Within PET-OMat-S (machine-learned potential), a V$_{\mathrm{In}}^{0}$ center (site 3 of 3) in tetragonal In$_{6}$P$_{3}$As$_{2}$Sb [P$\bar{4}$m2] (24-atom supercell, elemental reference states) is found to have a formation energy of 3.34 eV.
orthorhombic ZnSeO$_{3}$ [Pnma] was studied in SevenNet-0 (machine-learned potential), where its volume equals 12.0 Å³/atom. Experiment gives ZnSeO3 (Pbca) a volume of 13.40 Å³/atom (diffraction).
Within PBE, a (11$\bar{2}$0) slab of WC-type MoN [P$\bar{6}$m2] (5.7 Å thick film) (remark: doubtful) is found to have a density of states at the Fermi level of 0.416 states/eV per atom.
Within HSE06@PBE, a neutral O vacancy (site 3 of 3) in a sheet of HfZrO3Te (24-atom cell) (remark: doubtful) is found to have an electron affinity of 3.66 eV.
Within r2SCAN, the (001) surface of rammelsbergite (NiAs2) [Pnnm] (5.4 Å film) is found to have a surface energy of 1.21 J/m2.
Within rSCAN, an Al$_{\mathrm{Si}}$ center in willemite-II Si$_{3}$N$_{4}$ (1 out of 12) (remark: doubtful: it includes the strain energy of another functional's geometry) is found to have a substitution energy of 1.01 eV.
A Tl$_{\mathrm{Cd}}$ center in orthorhombic CdInAlO$_{4}$ [Imma] (1 out of 4) was studied in LDA (remark: doubtful: it includes the strain energy of another functional's geometry), where its substitution energy equals 1.44 eV.
Within LDA, a sheet of TaSnS2Se2 [Pm] (1 layer) is found to have a density of states within about 0.2 eV of the Fermi level of 0.399 states/eV per atom.
Ga substituting for Si (site 4 of 7) in SnSi7C4Ge4 [P3m1] (14.3% Ga) was studied in PBEsol, where its density of states within about 0.4 eV of the Fermi level equals 0.141 states/eV per atom.
Within PBEsol, monoclinic Hf$_{4}$BNO$_{2}$ [P2/m] is found to have a density of 13.35 g/cm³, a mean distance to the nearest neighbour of 2.259 Å, a mean distance from B to its 6 nearest neighbours of 2.244 Å and a mean distance from N to its 6 nearest neighbours of 2.232 Å.
Within PBEsol, monoclinic CsRbCd$_{8}$As$_{6}$ [P2/m] is found to have a mean distance from Rb to its 12 nearest neighbours of 3.786 Å and a mean distance from Cs to its 12 nearest neighbours of 3.789 Å.
An Al$_{\mathrm{P}}^{0}$ center (site 1 of 2) in orthorhombic Ga$_{2}$Al$_{2}$P$_{3}$As [Pmm2] (32-atom supercell, elemental reference states) was studied in PBEsol+D3 (remark: doubtful: it includes the strain energy of another functional's geometry), where its formation energy equals 3.53 eV.
Within PBE, a (110) slab of tetragonal CrVO$_{4}$ [I4$_{1}$md] (4.6 Å thick film) is found to have an electron affinity of 5.57 eV.
Within SevenNet-l3i5 (machine-learned potential), Sn2SeTe [P4/mmm] is found to have a volume of 30.3 Å³/atom.
Within PBE0@PBE, a 2D form of monoclinic WSeS [C2/m] (layer count 2) is found to have an electron affinity of 3.19 eV.
Within r2SCAN, orthorhombic CoPtGeSi [Pmc2$_{1}$] is found to have a density of states within about 0.2 eV of the Fermi level of 0.203 states/eV per atom.